Simulation summary

PET-MAD-S 1.6+D3(BJ) (machine-learned potential) run on W3MoS8 (Imm2), -3% uniaxial strain along [100] finished: energy relative to the unstrained structure = 12.38 meV atom⁻¹, applied uniaxial stress (σ > 0 for tension) = -7.517 GPa
PBEsol run on GaBSb2 (R3m) finished: wavenumber of the lowest-lying optical phonon at the Brillouin zone centre (negative if imaginary) = 55.07 cm^-1
PET-OMat-S+D3(BJ) (machine-learned potential) run on AlIn3NSb3 (R3m) (remark: doubtful: the cell is unstable against strain in DFT) finished: elastic stiffness coefficient c44 = 11.20 GPa, VRH Poisson's ratio = 0.350, isotropic aggregate VP = 3.529 km s⁻¹, polycrystalline shear wave velocity = 1.694 km s⁻¹, Debye characteristic temperature from elastic data = 188.3 K
PBE run on MgCd2Te3 (P3m1), +2.4% uniaxial strain along [11-20] finished: computed Eg^dir = 1.025 eV
PET-OMat-S (machine-learned potential) run on Fe2Co2PdNi3 (Pmm2), +4.5% shear strain between [100] and [010] finished: energy relative to the unstrained structure = 9.153 meV atom⁻¹, shear stress = 5.634 GPa
PBE run on AlB2-type TiB2 (P6/mmm) finished: atomic volume = 8.6 Å3/atom [lab value: volume = 8.59 Å³/atom (diffraction)]
revPBE run on CrTe2 (Pa-3), spins alternating (001) planes (remark: doubtful: it includes the strain energy of another functional's geometry) finished: energy referenced to the state obtained from a ferromagnetic (FM) initial guess = 56.00 meV per Cr atom
PET-OMat-S (machine-learned potential) run on LiZnP (F-43m) finished: atomic volume = 15.8 Å3/atom [lab value: volume = 16.08 Å³/atom (diffraction)]
PBE run on YTi2CoH6 (Amm2) (remark: doubtful: it includes the strain energy of another functional's geometry) finished: formation energy = -0.27 eV/atom
SCAN run on Ca2TiNbO6 (P4/mmm) finished: formation energy = -3.28 eV/atom
rVV10 run on WMoSTe3 (P3m1), -2% uniaxial strain along [1-100] finished: atomic volume = 24.0 Å3/atom
PBE run on PbTiO3 (Amm2), on the lattice of PbZrO3 finished: mean nearest-neighbour (NN) spacing = 1.975 Å, average nearest-neighbor distance at the 6-coordinate Ti site = 2.131 Å
r²SCAN run on NbTi₂N₃ (C2/m, no. 12) finished: electronic density of states near the Fermi level (within about 0.4 eV) = 0.407 states/eV per atom
r²SCAN run on BiKF₄ (R3̄m, no. 166) (remark: doubtful) finished: hole effective mass (harmonic mean over directions) = 4.543 m_0
PBE run on MnMgSSe (R3m, no. 160) (remark: not the ground state) finished: largest on-site spin moment = 4.292 μ_B
LDA run on BaPbSn2O6 (Pmm2), at 16 GPa finished: atomic volume = 12.5 Å3/atom
LDA run on RuKCsF₆ (F4̄3m, no. 216) finished: net magnetization = 0.22 Bohr magnetons per atom
PBEsol run on AuInS₃ (Cc, no. 9), (001) biaxial strain, ε = +1.5% (remark: doubtful) finished: hole effective mass (harmonic mean over directions) = 1.398 m_0
PBEsol+D3(BJ) run on ordered InSe₀.₇₅S₀.₂₅ (Pm, no. 6) (remark: doubtful: the gap is so narrow that the bands may be inverted) finished: hole effective mass (harmonic mean over directions) = 0.100 m_0
PBEsol run on ε-FeSi (P2₁3, no. 198), (111) biaxial strain, ε = -1% finished: energy relative to the unstrained structure = 3.671 meV atom⁻¹, average of the two in-plane principal stresses (tension taken as positive) = -5.301 GPa
PBE run on NbVLi₂O₆ (Amm2, no. 38) finished: density = 3.134 g cm⁻³, mean nearest-neighbour (NN) spacing = 1.832 Å, unit cell dimension a = 5.482 Å, b lattice parameter = 6.480 Å, c lattice constant = 7.569 Å, average nearest-neighbor distance at the 5-coordinate V site = 1.833 Å
LAK run on NbYO₄ (Cmmm, no. 65), under an applied pressure of 6 GPa finished: electron effective mass = 0.91 m_0
PBE run on Sn₅Si₆ (C2/c, no. 15), under an applied pressure of 6 GPa finished: electronic density of states near the Fermi level (within about 0.4 eV) = 0.431 states/eV per atom
PBE run on Cu₃Sr₂O₄I₂ (I4/mmm, no. 139) (remark: doubtful) finished: electronic density of states near the Fermi level (within about 0.4 eV) = 0.315 states/eV per atom, largest on-site spin moment = 0.001 μ_B